According to PBEsol with the dimer method, cadmium ejected from its site in the InSb lattice has a recombination barrier of 0.215 eV.
According to r²SCAN, cubic Li$_{2}$O (Fm$\bar{3}$m) has a theoretical density of 2.06 g/cm^3. When it is measured, the density is 2.013 g/cm³ (CaF2 type).
According to r²SCAN+U+rVV10, monoclinic HgFe$_{12}$O$_{13}$Cl$_{12}$ (P2$_{1}$/m) has a magnetization M of 0.00 μB/atom.
At the GGA-PBE level, a (0001)-oriented hexagonal LaRu$_{2}$ surface (P6$_{3}$/mmc) shows a surface energy σ of 1.27 J/m².
According to r²SCAN, a (103)-oriented tetragonal HfCu$_{2}$Si$_{2}$ surface (I4/mmm) (remark: on (103), nearest to Hf and Si) has a r2SCAN NH$_{3}$(g) dissociative chemisorption barrier of 0.05 eV, an activation barrier E$_{a}$ for NH$_{3}$(ads) dissociation calculated with the r2SCAN functional of 1.26 eV, a r2SCAN transition-state energy for NH$_{3}$ dissociation of 0.05 eV and a final-state energy for NH$_{3}$ dissociation onto adjacent sites (r2SCAN) of -0.64 eV.
At the r²SCAN+rVV10 level, TlBiO2 (P21/m) shows a theoretical density of 8.75 g/cm^3, an E$_{compound}$ − E$_{competing}$ phases of 43 meV/atom and a cohesive energy of the solid of 3.72 eV atom⁻¹.
At the r²SCAN+rVV10 level, tetragonal BaAgBi (P4/nmm) shows a V/N of 32.4 Å^3/atom. Experimentally, BaAgBi (P63/mmc) has a volume of 32.17 Å³/atom (293 K, diffraction).
At the GGA-PBEsol level, monoclinic LuPt$_{2}$Si$_{2}$ (C2/m) shows a theoretical density of 12.32 g/cm^3 and a density of states at the Fermi energy of 0.29 per eV per atom.
According to GGA-PBE, tetragonal CsLiIr$_{4}$B$_{4}$ (P4/mmm) has a theoretical density of 9.81 g/cm^3, an E$_{compound}$ − E$_{competing}$ phases of 12 meV/atom, a cohesive energy of the solid of 5.94 eV atom⁻¹ and a density of states at the Fermi energy of 0.16 per eV per atom.
According to r²SCAN, Lu2HgS4 (P-1) has a ΔH$_{f}$ of -1.70 eV atom⁻¹.
According to r²SCAN, monoclinic BaAlF$_{5}$ (P2$_{1}$) has a magnetization M of 0.00 μB/atom.
At the r²SCAN level, tetragonal Nb$_{4}$CuSiSb$_{2}$ (I4/mcm) shows a ΔH$_{f}$ of -0.39 eV atom⁻¹.
At the r²SCAN level, Si: the Si(001) surface with 2 F and 1 Si added, structure edd84a shows an E − E$_{initial}$ of 0.23 eV.
At the r²SCAN+rVV10 level, NaLiAgTaS4 (I222) shows a ΔH$_{f}$ of -1.04 eV atom⁻¹.
At the r²SCAN level, monoclinic Li$_{2}$TeO$_{4}$ (C2/c) shows a theoretical density of 4.53 g/cm^3, an E$_{compound}$ − E$_{competing}$ phases of -55 meV/atom and a cohesive energy of the solid of 4.08 eV atom⁻¹. In experiments on Li2TeO4 (tetragonal, distorted inverse spinel, P4122), the density is 4.48 g/cm³ (measured density).
At the GGA-PBE level, orthorhombic CaIrAl (Pnma) shows a ΔH$_{f}$ of -0.67 eV atom⁻¹.
At the embedded-cluster CASCI(3,5) on r²SCAN orbitals level, Mn⁴⁺ in K$_{2}$SiF$_{6}$ compressed to 2 GPa shows a ²E level of 1.804 eV, a ⁴T_2 Stokes shift of 0.375 eV and an emission energy E$_{em}$ of 1.804 eV.
According to r²SCAN+rVV10, half-Heusler LiAlSi has a theoretical density of 2.00 g/cm^3, an E$_{compound}$ − E$_{competing}$ phases of -96 meV/atom and a cohesive energy of the solid of 3.64 eV atom⁻¹.
According to r²SCAN, tetragonal SrHI (P4/nmm) has a calculated direct band gap of 3.98 eV.
At the r²SCAN level, Ru$_{3}$HoB$_{2}$ (P6/mmm, #191) shows a theoretical density of 10.43 g/cm^3, an E$_{compound}$ − E$_{competing}$ phases of -3 meV/atom and a density of states at the Fermi energy of 0.60 per eV per atom.
At the r²SCAN level, tetragonal Gd$_{2}$MgNi$_{2}$ (P4/mbm) shows a V/N of 20.4 Å^3/atom.
At the HSE06 with charge correction, and PBE+U band edges corrected to HSE06 level, Ga$_{30}$In$_{6}$N$_{36}$:Ca shows a defect level above the VBM of 0.6295 eV and an E$_{PL}$ of 1.45 eV.
According to VASP (PBEsol with hybrid band edges), GaAs, doped with 10^19 cm⁻³ Mg, grown at 600 °C with anion share 0.5 and 10^−1 bar of hydrogen, annealed at 450 °C has a log10 of the hole concentration in cm⁻³ of 18.60, a log10 of the compensating charge concentration in cm⁻³ of 18.34 and a supersaturation in energy terms of 0.277 eV.
At the r²SCAN+rVV10 level, a (001)-oriented tetragonal Ta$_{4}$N$_{5}$ surface (I4/m) shows a surface energy σ of 1.84 J/m².